As measured, Ca3WO6 (P21/c) has a band gap of 3.6 eV (powder, diffuse reflectance). Calculations on tricalcium tungstate [#12] with HSE06 yield a computed band gap E<sub>g</sub> of 4.61 eV.